Simulation summary

| crystal | space group | case | theory | result | experiment |
|---|---|---|---|---|---|
| lautite (CuAsS) | - | - | r²SCAN | lattice constant a 11.34 Å; lattice constant b 3.771 Å; lattice constant c 5.407 Å; density 4.898 g/cm³; mean distance to the nearest neighbour 2.271 Å; shortest distance between two atoms 2.269 Å | a = 11.347, b = 3.753, c = 5.453 Å (298 K, diffraction, on the paper's own axes); CuAsS (lautite, Pna21): density = 4.878 g/cm³ (from X-ray cell) |
| tetragonal SnGeO4 | I41md | - | GGA-PBE | lattice constant a 6.616 Å; lattice constant c 6.150 Å; density 6.301 g/cm³; mean distance to the nearest neighbour 1.933 Å; mean distance from Ge to its 6 nearest neighbours 1.952 Å | - |
| orthorhombic HfZrO4 (HZO) | Pmmn | - | LDA | lattice constant a 3.545 Å; lattice constant b 3.545 Å; lattice constant c 10.19 Å; density 8.657 g/cm³; mean distance to the nearest neighbour 2.063 Å; shortest distance between two atoms 2.057 Å | - |
| pyrite-type silicon diarsenide | - | - | GGA-PBEsol | lattice constant a 6.031 Å | a = 6.023 Å (diffraction) |
| 2H-tantalum disulfide | - | - | r2SCAN+D3(BJ) | lattice constant a 3.319 Å; lattice constant c 12.10 Å; density 7.050 g/cm³; mean distance to the nearest neighbour 2.466 Å; mean spacing of the layers 6.050 Å | a = 3.317, c = 12.11 Å (powder XRD), density = 6.86 g/cm³ (hexagonal) |
| GeSiO4 | Cmmm | - | GGA-PBEsol | lattice constant a 6.062 Å; lattice constant b 6.129 Å; lattice constant c 2.785 Å; density 5.286 g/cm³; mean distance to the nearest neighbour 1.809 Å; shortest distance between two atoms 1.799 Å | - |
| MgCdCl4 | C2/m | Li substituting for Cd, 1 in 6 | PBE+D3(BJ) | lattice constant a 11.82 Å; lattice constant b 3.695 Å; lattice constant c 6.493 Å; mean distance from the doped site to its 6 nearest neighbours 2.560 Å; change in volume per atom -2.053 % | - |
| trigonal Pt2NiCuAl5 | P3m1 | - | GGA-PBEsol | lattice constant a 4.043 Å; lattice constant c 10.25 Å; density 7.412 g/cm³; mean distance to the nearest neighbour 2.459 Å; shortest distance between two atoms 2.383 Å | - |
| hexagonal InC | P63/mmc | - | GGA-PBEsol | lattice constant a 3.832 Å; lattice constant c 4.987 Å; density 6.640 g/cm³; mean distance to the nearest neighbour 2.213 Å; shortest distance between two atoms 2.213 Å | - |
| A15 Nb3Au | - | - | GGA-PBE | lattice constant a 5.230 Å; density 11.04 g/cm³; mean distance to the nearest neighbour 2.692 Å; mean distance from Au to its 12 nearest neighbours 2.924 Å | a = 5.208 Å (diffraction) |
| Cu3Ge | P-6m2 | - | GGA-PBEsol | lattice constant a 2.688 Å; lattice constant c 8.169 Å | - |
| tetragonal Hf2ZrCN2 | I4/mmm | - | GGA-PBE | lattice constant a 3.245 Å; lattice constant c 13.86 Å | - |